{"compound": "Cu2O (red copper oxide)", "space_group": "#224", "method": "revPBE", "atomic volume [Å³/atom]": 13.7, "experiment": "volume = 12.96 Å³/atom (diffraction)"}